Computed values

CeCu2Si2 [I4/mmm] was studied in optB86b-vdW (remark: in its own antiferromagnetic order), where its net moment equals 0.00 μB per atom.

Within PBE, mullite-type Bi2Fe4O9 is found to have an energy of formation of -1.25 eV per atom.

Within r2SCAN, Au2 Ho1 [#139] is found to have a lattice constant a of 3.703 Å and a lattice constant c of 8.958 Å. Experimentally, it has a = 3.675 Å (C11 type).

A7 Sb was studied in PBEsol, where its volume equals 29.8 Å³ per atom. Experimentally, it has a volume of 30.20 Å³/atom (diffraction).

Within DD-RSH-CAM with spin-orbit coupling, Al1 O8 Te2 V1 [#14] (lattice parameters and atomic positions from r2SCAN+rVV10) is found to have a theoretical band gap of 5.10 eV. Experiment gives it a band gap of 2.9 eV (UV-vis diffuse reflectance).

hexagonal P4O10 [#161] was studied in HSE06+D3, where its theoretical least direct gap equals 7.85 eV.

Na1 P2 S6 Yb1 [#2] was studied in rVV10, where its energy of formation equals -0.84 eV per atom.

Within HSE06, Mn1 Nb2 O6 [#60] (using the r²SCAN-relaxed structure) (remark: on the structure from r²SCAN) is found to have an electronic permittivity of 4.95.

Within PBE, Fe1 O3 Tb1 [#62] is found to have a static permittivity of 53.2. Experimentally, Fe1 O3 Tb1 (Pnma) has a static permittivity of 22.6 (orthorhombic perovskite, single crystal, along b, 300 K, infrared reflectivity fit).

Within r2SCAN+rVV10, rocksalt LaS is found to have a volume of 25.2 Å³ per atom. As measured, it has a volume of 25.08 Å³/atom (diffraction).

Th3P4-type La3S4 was studied in r2SCAN+D3, where its bulk modulus equals 83 GPa. Experiment gives it a bulk modulus of 71.3 GPa (experimental value quoted in Table 1).

Within QSGW, chalcopyrite CdSnAs2 [I-42d] (on the HSE06 structure) is found to have a theoretical band gap of 0.27 eV. Experiment gives it a band gap of 0.26 eV (chalcopyrite, 0 K).

cubic BAs was studied in PBE, where its theoretical least direct gap equals 3.26 eV. In experiments on it, the smallest direct gap is 4.12 eV (zinc blende, 300 K, spectroscopic ellipsometry).

rocksalt VO [#225] was studied in LDA, where its theoretical band gap equals 0.00 eV.

Cr2 Fe1 O4 [#227] was studied in BLYP, where its theoretical band gap equals 0.00 eV. Experiment gives Cr2 Fe1 O4 (Fddd) a band gap of 2.5 eV (single crystal, 10 K, optical conductivity onset from reflectivity).

EuF2 [Fm-3m] was studied in optB86b-vdW, where its isotropic shear modulus equals 30.3 GPa, its isotropic Young's modulus equals 79.9 GPa, its isotropic Poisson's ratio equals 0.318, its elastic constant C11 equals 116 GPa, its elastic constant C12 equals 51.6 GPa and its elastic constant C13 equals 51.6 GPa. In experiments on it, the shear modulus is 30.81 GPa (fluorite, 300 K, Hill average, ultrasonic pulse), the Poisson's ratio is 0.294 (fluorite, single crystal, 300 K, Hill average of single-crystal constants, ultrasonic pulse), the C11 is 121.6 GPa (fluorite, single crystal, 77 K, ultrasonic) and the C12 is 50.1 GPa (fluorite, single crystal, 77 K, ultrasonic).

Within RPBE, orthorhombic perovskite TbScO3 (remark: 4f levels left out) is found to have a theoretical least direct gap of 4.49 eV. Experimentally, TbScO3 (Pnma) has a band gap of 5.61 eV (film, ellipsometry).

Within r2SCAN, cubic CaZrO3 [#221] is found to have an energy of formation of -3.40 eV per atom. As measured, CaZrO3 (Pnma) has a formation enthalpy of -1765.2 kJ/mol (298 K).

Ba3P3O10Cl [Pca21] (on the r2SCAN structure) was studied in DD-r2SCANH with spin-orbit coupling, where its theoretical least direct gap equals 9.11 eV.

Heusler Co2MnSi was studied in vdW-DF3-opt2, where its energy of formation equals -0.42 eV per atom. Experimentally, Co2MnSi (Fm-3m) has a formation enthalpy of -169.6 kJ/mol (powder, 298 K, high-temperature direct synthesis calorimetry).

Within PBE0, perovskite RbMnF3 is found to have an electronic permittivity of 2.25. In the lab, it shows an electronic permittivity of 2.09 (single crystal, infrared reflectivity at room temperature).

Ti3AlC2 [P63/mmc] was studied in revPBE+D3, where its longitudinal speed of sound equals 9.13 km/s, its transverse speed of sound equals 5.72 km/s and its Debye temperature equals 816 K. When it is measured, the longitudinal speed of sound is 8880 m/s (312 MAX phase), the transverse speed of sound is 5440 m/s (312 MAX phase) and the Debye temperature is 760 K (from elastic constants, elastic measurements).

PrPt2 [Fd-3m] was studied in PBEsol, where its volume equals 19.2 Å³ per atom. In experiments on PrPt2 (Fd-3m), the volume is 19.09 Å³/atom (diffraction).

Within vdW-DF3-opt2, Nd10 O1 Se14 [#142] is found to have a volume of 25.2 Å³ per atom. When it is measured, the volume is 25.10 Å³/atom (293 K, diffraction).